First-principles data

Compound & Symmetry & Case & Functional & Remark & Result & experimental value \\
\hline
TiCsOSe & Pmm2, No. 25 & - & DFT (PBEsol) & - & magnetization M 0.25 μ_B/atom & - \\
ilmenite-type MgGeO3 & R-3, No. 148 & - & r2SCAN meta-GGA & - & harmonic mean of the directional hole effective masses 1.991 mₑ & - \\
ordered WS0.5Se1.5 & P3m1, No. 156 & - & HSE06@PBE & - & calculated electronic band gap 1.24 eV & - \\
LaScAl2O6 & Imm2 & at 1.5 GPa & DFT (PBEsol) & - & lattice parameter a 5.278 Å; b-axis lattice constant 7.377 Å; c 5.206 Å; D_calc 5.470 g/cm^3; average nearest-neighbor distance ⟨dNN⟩ 1.953 Å; smallest first-neighbour distance of oxygen 1.868 Å & - \\
ZnNb2Se6 & P42/mnm & - & DFT (PBE) & - & average volume per atom 23.9 Å³ per atom & - \\
fluorite-type Al2Cu & Fm-3m & - & DFT (PBEsol) & - & average volume per atom 15.7 Å³ per atom & Al2Cu (I4/mcm): volume = 14.96 Å³/atom (diffraction) \\
SnGaMo3Zr3 & R3, No. 146 & uniaxial strain ε = +1.5% along [1-100] & DFT (PBEsol) & - & average volume per atom 18.0 Å³ per atom & - \\
In6Se7 & P2_1/m, No. 11 & - & HSE06@PBE & doubtful: the step to a band edge, which was taken from another method's bands, may not hold here & calculated minimum direct band gap 0.563 eV & smallest direct gap = 0.81 eV (20 K, microthermoreflectance) \\
CuCdPdEu & F-43m, No. 216 & - & DFT (PBEsol) & doubtful & density of electronic states g(E) within roughly 0.2 eV on either side of the Fermi level 1.263 states/eV per atom; spin polarization near EF 70.28 % & - \\
AlPt2Co & P3m1, No. 156 & P = 10 GPa & DFT (PBEsol) & - & average volume per atom 13.2 Å³ per atom & - \\
Mg3CdO4 & Pm-3m & on the lattice of Mg3ZnO4 & SevenNet-0 (machine-learned potential) & - & lowest optical phonon frequency at Γ (imaginary shown as negative) 68.33 cm^-1 & - \\
TiN & - & +0.75% (110) biaxial strain & GFN1-xTB (tight binding) & - & average volume per atom 9.3 Å³ per atom & unstrained TiN (Fm-3m): volume = 9.49 Å³/atom (diffraction) \\
NiCuCs4F8 & P4/mmm, No. 123 & - & PBE+U & - & maximum site-projected spin moment 1.850 μB & - \\
RuCs2Cl6 & Fm-3m, No. 225 & uniaxial strain ε = +1.5% along [001] & DFT (PBEsol) & - & maximum site-projected spin moment 1.373 μB; ΔE vs. the undeformed cell 0.130 meV per atom; σ (uniaxial, tension positive) 0.205 GPa & - \\
ordered Hf0.75Ti0.25Se2 & - & ultrathin sheet, in-plane uniaxial ε = +1%, ⊥ shortest lattice translation & HSE06 hybrid DFT & - & calculated electronic band gap 0.96 eV & - \\
ScInN2 & Fd-3m & - & DFT-LDA & - & harmonic mean of the directional hole effective masses 0.626 mₑ & - \\
Sn4CuAu3 & P2/m, No. 10 & -0.8% (010) biaxial strain & LAK & - & density of electronic states g(E) within roughly 0.2 eV on either side of the Fermi level 0.305 states/eV per atom & - \\
Zn2CdTe3 & I-4m2, No. 119 & - & Stillinger-Weber (force field) & - & average volume per atom 30.2 Å³ per atom & - \\
AgPt & Pm-3m, No. 221 & - & EAM (force field) & - & E − E(P63/mmc) 158.6 meV per atom & - \\
PbTaTe3 & P63/mmc & at 2 GPa & DFT (PBEsol) & - & calculated electronic band gap 0.00 eV & - \\
CdKI3 & Pm-3m, No. 221 & P = 8 GPa & DFT-LDA & - & calculated electronic band gap 0.00 eV & - \\
ordered Na0.5Li0.5CuSe & P4mm, No. 99 & uniaxial strain ε = +3% along [001] & PW91 & - & lowest optical phonon frequency at Γ (imaginary shown as negative) 74.29 cm^-1 & - \\
Al2GaB3N6 & P-6m2, No. 187 & - & r²SCAN+D3(BJ) & - & effective mass of electrons 0.87 mₑ & - \\
CdZn4SSe4 & Imm2 & +3.6% shear strain between [001] and [100] & GLLB-SC & - & calculated minimum direct band gap 2.097 eV & - \\
half-Heusler SnPtTi & - & -1.5% (001) biaxial strain & CHGNet 0.3.0 (machine-learned potential) & - & average volume per atom 19.9 Å³ per atom & unstrained SnPtTi (F-43m): volume = 19.48 Å³/atom (diffraction) \\
CsRbH2 & P4/mmm & - & PET-OMat-S (machine-learned potential) & - & lowest optical phonon frequency at Γ (imaginary shown as negative) 16.29 cm^-1 & - \\
pyrochlore TaAgO3 & - & +2.4% biaxial strain parallel to (110), zero out-of-plane strain & r2SCAN meta-GGA & - & average in-plane stress (σxx + σyy)/2 (tensile > 0) 7.310 GPa & - \\
SiGe & R3m & +0.5% biaxial strain in the (0001) plane & GFN1-xTB (tight binding) & - & lowest optical phonon frequency at Γ (imaginary shown as negative) 71.12 cm^-1 & - \\
Zr2Ba3S7 & I4/mmm, No. 139 & - & SevenNet-l3i5 (machine-learned potential) & - & average volume per atom 27.4 Å³ per atom & volume = 26.55 Å³/atom (295 K, diffraction) \\
ZnSe & - & - & MS2 & - & average volume per atom 22.6 Å³ per atom & volume = 22.55 Å³/atom (diffraction) \\
4H-SiC & - & P = 10 GPa & HSE06 hybrid DFT & - & calculated electronic band gap 3.22 eV & SiC (4H, P63mc) at ambient pressure: band gap = 3.23 eV (300 K) \\
NiCoB2 & Amm2, No. 38 & +3% (001) biaxial strain & DFT (PBEsol) & - & density of electronic states g(E) within roughly 0.2 eV on either side of the Fermi level 0.537 states/eV per atom; average vF 3.142 10⁵ m/s; ΔE vs. the undeformed cell 19.65 meV per atom & - \\